Experimentally, C (Fd-3m) has a volume of 5.67 Å³/atom (293 K, diffraction).
Task: estimate the DFT-LDA result for C (space group R-3m, no. 166).
Answer: volume 9.0 Å3/atom

When NaCl (Fm-3m) is measured, the ionisation energy is 8.54 eV (photoelectric threshold).
Q: What does r2SCAN meta-GGA give for the (001) surface of rock-salt NaCl (space group Fm-3m) (5.6 Å film)?
A: The VBM depth below vacuum is 7.19 eV.

Q: What does GGA-PBE give for Sn2SiGe3 (space group P3m1, no. 156)?
A: The C33 is 110.8 GPa and the C44 is 31.28 GPa.

Q: What does MACE-MPA-0 (machine-learned potential) give for the (11-20) surface of ScGaZnO4 (space group R3m) (8.2 Å film)?
A: The surface energy is 1.02 J m⁻².

Q: What does GGA-PBEsol give for a 2D sheet of HfZrNbTe6?
A: The workfunction is 4.66 eV.

Q: What does DFT-LDA give for ordered Ba0.5Ca0.5Al2Ga2 (space group Cmmm, no. 65) (remark: doubtful: it includes the strain energy of another functional's geometry)?
A: The energy relative to the composition-weighted average of BaCaAl8 and BaCaGa8 in their Cmmm forms is -64.47 meV/atom.

Task: estimate the r2SCAN meta-GGA result for the (100) orthorhombic TiNiSi surface (space group Pnma, no. 62) (6.1 Å thick film) (remark: doubtful: it includes the strain energy of another functional's geometry).
Answer: surface energy 2.78 J m⁻²

Task: estimate the GGA-PBEsol result for a 2D sheet of GeMoO3 (remark: doubtful).
Answer: density of states within about 0.4 eV of the Fermi energy 0.452 states/eV per atom

As measured, AlSb (F-43m) has a band gap of 1.6 eV (sphalerite, 298 K).
Task: estimate the HSE06@PBE result for AlSb.
Answer: calculated energy band gap 1.82 eV

Task: estimate the r2SCAN meta-GGA result for a neutral carbon vacancy defect (Va_C) (site 2 of 6) in Ti2Ta2NbVC6 (space group Amm2, no. 38) (supercell size: 24 atoms, reference: pure elements).
Answer: defect formation enthalpy ΔH_f 0.35 eV

Task: estimate the HSE06@PBE result for the (11-20) surface of Ga2AlAs3 (space group P3m1) (8.1 Å film).
Answer: E_vac − E_CBM 3.76 eV

Task: estimate the PET-OMat-S (machine-learned potential) result for TiIrSi2 (space group Pmn2_1, no. 31) (remark: without LO-TO splitting).
Answer: top zone-centre optical mode 386 cm-1

Q: What does GGA-PBE give for ordered Mg0.75Zn0.25Te (space group P-43m, no. 215)?
A: The average electronic part of the relative permittivity is 6.225.

Q: What does GGA-PBEsol give for the (11-20) TaMoC2 surface (space group P-6m2, no. 187) (5.9 Å thick film)?
A: The workfunction is 4.21 eV.

Task: estimate the rigid-ion Morse (force field) result for MgNi2O3 (space group P-3m1, no. 164).
Answer: volume 9.3 Å3/atom

As measured, TaS2 (P63/mmc) has a work function of 5.6 eV.
Task: estimate the DFT-LDA result for a 2D sheet of TaS2 (space group R-3m, no. 166) (2 layers thick).
Answer: workfunction 5.35 eV

Q: What does PBE+D3(BJ) give for gallium-site silicon (Si_Ga) (site 3 of 4) in Ga6As5Sb (space group R3, no. 146) (site fraction 1/12) (remark: doubtful: it includes the strain energy of another functional's geometry)?
A: The energy of substitution is 1.48 eV.

Task: estimate the PBE+D3(BJ) result for a 2D sheet of NbSnS4 (space group P2/m, no. 10) (1 monolayer).
Answer: workfunction 5.65 eV

Q: What does GGA-PBEsol give for a neutral scandium vacancy defect (Vac_Sc) (site 1 of 2) in ordered ScGa0.5Al0.5O3 (space group R3, no. 146) (40 atoms per supercell)?
A: The net spin magnetic moment per cell is 3 Bohr magnetons and the maximum spin magnetic moment on a single atom is 0.394 Bohr magnetons.

Q: What does DFT-LDA give for SnMgO2 (space group Aem2) (remark: doubtful)?
A: The harmonic mean of the directional hole effective masses is 1.286 m_0.

Experiment gives Sn2S3 (Pnma) an ionisation energy of 4.66 eV (single crystal, 300 K, XPS).
Q: What does GGA-PBE give for the (010) surface of ottemannite Sn2S3 (space group Pnma) (7.6 Å film)?
A: The VBM depth below vacuum is 5.58 eV.

Task: estimate the GGA-PBEsol result for tungsten-site molybdenum (Mo_W) in W2B (space group I4/mcm, no. 140) (site fraction 1/16).
Answer: energy of substitution -0.12 eV

Q: What does GGA-PBE give for the (110) InN surface (space group F-43m, no. 216) (8.8 Å thick film)?
A: The VBM depth below vacuum is 5.18 eV.

Task: estimate the SevenNet-0 (machine-learned potential) result for the (100) surface of TiGeSi (space group Fdd2) (6.2 Å film).
Answer: surface energy 1.33 J m⁻²